First-principles data

Calculations on TaMo2S3Se3 (Cm, no. 8) with rVV10 yield a calculated band gap of 0.00 eV. Calculations on LaCuZn2Si (Imm2, no. 44) (cell parameters taken from LaAuZn2Si) with PBEsol yield a calculated band gap of 0.00 eV. As measured, CuInTe2 (I-42d) has a band gap of 1.06 eV. Calculations on CuInTe2 (Pm, no. 6) with rev-vdW-DF2 (remark: doubtful: the gap is so narrow that the bands may be crossed or inverted) yield a calculated band gap of 0.03 eV. Calculations on AlPGeS (P3m1, no. 156) with LDA (VWN) yield a calculated band gap of 0.93 eV. With N12, we obtain for HfZrTi2N4 (R3m) a calculated band gap of 0.00 eV. In experiments on unstrained Al2Se3 (α), the band gap is 3.1 eV. With evGW0@r2SCAN, we obtain for Al2Se3 (Pna21) (-1.6% uniaxial strain along [100]) a calculated band gap of 2.08 eV. Calculations on an ultrathin sheet of VOCl (under an in-plane biaxial strain of +1.2%) with HSE06 yield a calculated band gap of 2.51 eV. Calculations on YAlCl6 (C2, no. 5) (under biaxial strain of +2% in the (001) plane, other dimensions fixed) with HSE06+D3 yield a calculated band gap of 5.86 eV. Calculations on ScGa (Pnma, no. 62) (cell parameters taken from ScSi) with r2SCAN-L yield a calculated band gap of 0.00 eV. With DSH, we obtain for BeAu2SiTeSe3 (P1, no. 1) a calculated band gap of 1.87 eV. With PBEsol+DMFT, we obtain for CuFeBi (P4/nmm) (+1.6% uniaxial strain along [001], other dimensions held) a calculated band gap of 0.00 eV. With r2SCAN, we obtain for Nb3Ru5Co4 (Pmmm, no. 47) a calculated band gap of 0.00 eV. Calculations on Sc3GaAl3N7 (R3m, no. 160) with WC yield a calculated band gap of 0.92 eV. Calculations on C18H10Cl2N2O4 (P2_1/c, no. 14) (P = 4.5 GPa) with vdW-DF-cx yield a calculated band gap of 0.00 eV. With HSE06, we obtain for W3Co2Al3 (P-62m) (+2.4% biaxial strain in the (11-20) plane, other dimensions held) a calculated band gap of 0.00 eV. With HSE06, we obtain for LaSmRh4Si4 (Cmmm, no. 65) (+1% (010) biaxial strain) a calculated band gap of 0.00 eV. Calculations on Al2PSb (P3m1) with HSE12s yield a calculated band gap of 0.88 eV. With PBEsol, we obtain for Na2ZnBr2I2 (P1, no. 1) (cell parameters taken from Ag2ZnBr2I2) a calculated band gap of 3.06 eV. In experiments on W3Ir (phase not stated), the band gap is 0 eV (a metal, no gap). Calculations on W3Ir (Pm-3n) with r2SCAN yield a calculated band gap of 0.00 eV. Calculations on In3Al2B3P8 (P222, no. 16) with HSE06 yield a calculated band gap of 1.25 eV. With HSE06, we obtain for Ti10Zn8AlGa (I4/mmm, no. 139) a calculated band gap of 0.00 eV. With HSE12s, we obtain for MnV2S2Se2 (C2/m, no. 12) (up-up-down spin configuration) a calculated band gap of 0.00 eV. Calculations on KNaBeGeBr6 (R3) (on the lattice of KNaBeGeCl6) with revM06 yield a calculated band gap of 5.96 eV. Calculations on CuBiO2 (P2_1/m, no. 11) with DD-r2SCANH yield a calculated band gap of 1.87 eV. Calculations on FeCoNi2 (Pmmm, no. 47) with PBEsol yield a calculated band gap of 0.00 eV. With HSE06, we obtain for Lu2C (P-3m1, no. 164) a calculated band gap of 0.00 eV. Calculations on Y3Fe3Sn (Cmcm, no. 63) with HSE06 yield a calculated band gap of 0.00 eV. With PBE0, we obtain for Cs2PbBr4 (C2/m) (on the lattice of Rb2PbBr4) a calculated band gap of 4.47 eV. Calculations on Pb4SeS3 (Cmmm, no. 65) with HSE12 yield a calculated band gap of 0.96 eV. Calculations on TiPtTe4 (P2/m, no. 10) with LDA yield a calculated band gap of 0.00 eV. With r2SCAN, we obtain for CsPo (P63/mmc) a calculated band gap of 0.00 eV. With rev-vdW-DF2, we obtain for TiMo (Fd-3m, no. 227) a calculated band gap of 0.00 eV.